Q: What does PBE give for HfZr2VN4 in Pmm2 (+1.2% uniaxial strain along [010])?
A: The average volume per atom is 11.5 A^3/atom.

Q: What does PBE0@PBE give for Al3 In1 P4 in #6?
A: The calculated electronic band gap is 2.91 eV.

Q: What does MACE-MPA-0 (machine-learned potential) give for Cd4 S1 Se1 Te2 in #156 (+1% strain applied along the [0001] axis)?
A: The average volume per atom is 32.6 A^3/atom.

Task: estimate the LAK result for Bi2 S3 Sb2 Te3 in #8 (remark: doubtful: it includes the strain energy of another functional's geometry).
Answer: E_f -0.16 eV/atom

Q: What does PBEsol give for K1 O3 Rb1 Sn2 in #166 (+0.5% equibiaxial strain in (0001))?
A: The average volume per atom is 22.2 A^3/atom.

Q: What does PBE give for O6 Pb2 Sn1 Zr1 in #160 (-1.6% equibiaxial strain in (0001))?
A: The calculated minimum vertical band gap is 3.019 eV.

Task: estimate the PBEsol result for Ga1 In1 N4 Sc2 in #123.
Answer: crystallographic density Dx 6.104 g cm⁻³, mean nearest-neighbour (NN) spacing 2.148 angstrom, lattice constant a 3.167 angstrom, c lattice constant 8.966 angstrom and Ga-site bond length averaged over the 6 nearest neighbours 2.194 angstrom

Task: estimate the PBEsol result for LaSb5O12 in R-3m (+2.4% biaxial strain in the (0001) plane).
Answer: lattice constant a 7.496 angstrom, c lattice constant 16.25 angstrom, crystallographic density Dx 5.921 g cm⁻³, mean nearest-neighbour (NN) spacing 2.038 angstrom, shortest bond length from O to its first coordination sphere 1.985 angstrom and longest O bond length in the first coordination shell 2.023 angstrom
In the lab, unstrained LaSb5O12 (R-3m) shows a = 7.271, c = 16.467 Å (single crystal, 295 K, single-crystal XRD).

Task: estimate the PBEsol result for C6 Nb1 Ta5 in #12.
Answer: average volume per atom 11.0 A^3/atom

Q: What does PET-OMat-S (machine-learned potential) give for AuCu3-type YSn3?
A: The average volume per atom is 26.4 A^3/atom.

Q: What does MACE-MPA-0 (machine-learned potential) give for O6 Sn1 Te2 in #14?
A: The bulk modulus B0 is 22 GPa.

Q: What does PBE0 give for Mg1 O7 Si2 Sn1 in #5 (in the CdSnSi2O7 lattice)?
A: The calculated electronic band gap is 5.27 eV.

Task: estimate the PBEsol result for C2 Ti1 W1 in #156.
Answer: crystallographic density Dx 8.880 g cm⁻³, mean nearest-neighbour (NN) spacing 2.030 angstrom, lattice constant a 3.519 angstrom, c lattice constant 13.38 angstrom and Ti-site bond length averaged over the 4 nearest neighbours 2.073 angstrom

Task: estimate the r²SCAN result for BC8 carbon (-2.4% equibiaxial strain in (110)) (remark: doubtful).
Answer: strain energy per atom 24.98 meV atom⁻¹

Q: What does PBE give for a sheet of SnSSe (remark: doubtful)?
A: The CBM depth below vacuum is 5.30 eV.

Q: What does PBEsol give for Al1 In1 N6 Sc2 Y2 in #10 (-3% equibiaxial strain in (001)) (remark: doubtful)?
A: The mh* (harmonic average over directions) is 0.457 m0.